DFT results

AlIn3P3Sb in Pm, uniaxial strain ε = -1.2% along [100]
functional: PET-MAD-S 1.6 (machine-learned potential)
V/N: 26.2 Å³ per atom

In4NSbPAs in Cm, uniaxial strain ε = +1.5% along [010]
functional: SOGGA
V/N: 24.8 Å³ per atom

Ta2Al3Si in Fmmm
functional: PET-MAD-S 1.6 (machine-learned potential)
V/N: 19.8 Å³ per atom

NaCl-type indium(II) telluride, uniaxial strain ε = -1% along [111]
functional: CHGNet 0.3.0 (machine-learned potential)
V/N: 31.1 Å³ per atom
experimental value: unstrained InTe (Fm-3m): volume = 29.22 Å³/atom (diffraction)